orthorhombic Nb2NiTe5 in Cmcm
functional: r²SCAN+rVV10
cell volume per atom: 26.8 A^3/atom

rhombohedral Na4La3NpTe8 in R-3m
functional: r²SCAN+rVV10
cell volume per atom: 33.8 A^3/atom

tetragonal NiRuGe4 in I4/mcm
functional: r²SCAN
cell volume per atom: 15.0 A^3/atom

trigonal K3MgPu2O9 in P-3m1
functional: r²SCAN
cell volume per atom: 14.2 A^3/atom

CaY4Si3O13 in P63
functional: r²SCAN
cell volume per atom: 12.2 A^3/atom

monoclinic MgGe2Br6 in C2/m
functional: r²SCAN+rVV10
cell volume per atom: 28.5 A^3/atom

orthorhombic Y3Cu4Sn2Si2 in Immm
functional: r²SCAN
cell volume per atom: 18.6 A^3/atom

orthorhombic Li2Pr2Ge3 in Cmcm
functional: r²SCAN
cell volume per atom: 21.0 A^3/atom
lab value: volume 20.53 Å³/atom (200 K, diffraction)

tetragonal BeSb2O6 in P42/mnm
functional: r²SCAN
cell volume per atom: 10.2 A^3/atom

Rb5O2Cl in I4/mcm
functional: r²SCAN+rVV10
cell volume per atom: 26.3 A^3/atom

tetragonal TmCoC in P42/mmc
functional: r²SCAN
cell volume per atom: 14.6 A^3/atom

triclinic C12H11ClO4S in P-1
functional: r²SCAN+rVV10
cell volume per atom: 10.3 A^3/atom